Simulation summary

Q: What does vdW-DF2 give for CSe2 (space group P42/mnm) (at 3 GPa, started as P41212) (remark: doubtful: it includes the strain energy of another functional's geometry)?
A: The relative enthalpy ΔH vs. the P42/mnm polymorph is 2.45 meV/atom.

Q: What does TPSS give for Ta₃Ru₃Pd₂ (space group Pmmm) (biaxially strained by -0.75% in the (100) plane)?
A: The density of states within about 0.2 eV of the Fermi energy is 0.737 states/eV per atom.

Q: What does mBJ give for Sr₂LuO₃F (space group P4/nmm)?
A: The computed minimum direct energy gap is 4.602 eV.

Task: estimate the vdW-DF-C09 result for Mg2Zn4SeTe5 (space group P3m1).
Answer: average volume per atom 29.5 Å³ per atom

Task: estimate the PBEsol result for HfCoGa2 (space group Cmcm).
Answer: average volume per atom 14.7 Å³ per atom
Measurements on HfCoGa2 (I4mm) find a volume of 15.17 Å³/atom (diffraction).

Task: estimate the MS-B86bl result for CoPd₄In₅ (space group P4/mmm) (remark: doubtful: it includes the strain energy of another functional's geometry).
Answer: enthalpy of formation -0.40 eV atom⁻¹

Q: What does PBEsol give for RuPdGe2Si2 (space group R-3m)?
A: The enthalpy of formation is -0.22 eV atom⁻¹.

Q: What does MVS give for IrCo₂RuSi₄ (space group Pmmm)?
A: The density of states within about 0.2 eV of the Fermi energy is 0.477 states/eV per atom.

Q: What does r2SCAN give for Ca₂ZnO₃ (space group P3̄m1)?
A: The computed band-gap energy is 3.69 eV.

Task: estimate the r2SCAN result for Y4AuZn (space group P4/mmm) (+2.4% biaxial strain in the (001) plane).
Answer: unit cell dimension a 3.656 Å, unit-cell edge length c 12.32 Å, crystal density 6.228 g/cc, mean nearest-neighbour distance 3.095 Å, shortest Zn–neighbor distance in the first coordination shell 3.089 Å and longest center-to-vertex distance in the Zn coordination polyhedron 3.089 Å

Q: What does LDA give for Ba₂SrWO₆ (space group C2/m) (biaxially strained by +2.25% in the (010) plane)?
A: The energy relative to the unstrained structure is 10.24 meV/atom and the mean biaxial stress (tension positive) is 4.587 GPa.

Q: What does PBEsol give for FeMnCo₂Pt₈ (space group P3̄1m)?
A: The density of states within about 0.4 eV of the Fermi energy is 1.052 states/eV per atom, the spin polarisation near the Fermi level is -20.12 % and the maximum local spin moment is 3.399 μ_B.

Q: What does PET-MAD-S 1.6 (machine-learned potential) give for Al₄BAs₄Sb (space group R3m)?
A: The average volume per atom is 22.3 Å³ per atom.

Q: What does LDA give for LaAuSn (space group P6₃mc) (remark: doubtful: the average over energy may be far from the value at the Fermi level itself, and can even change the other way)?
A: The density of states within about 0.2 eV of the Fermi energy is 0.219 states/eV per atom.

Q: What does PBEsol give for Fe₂Mn (space group P3̄m1)?
A: The unit cell dimension a is 3.941 Å, the unit-cell edge length c is 2.381 Å, the crystal density is 8.639 g/cc and the mean nearest-neighbour distance is 2.381 Å.

Task: estimate the PBEsol result for zincblende CdSe (biaxially strained by +2.4% in the (110) plane).
Answer: energy relative to the unstrained structure 7.605 meV/atom and mean biaxial stress (tension positive) 1.894 GPa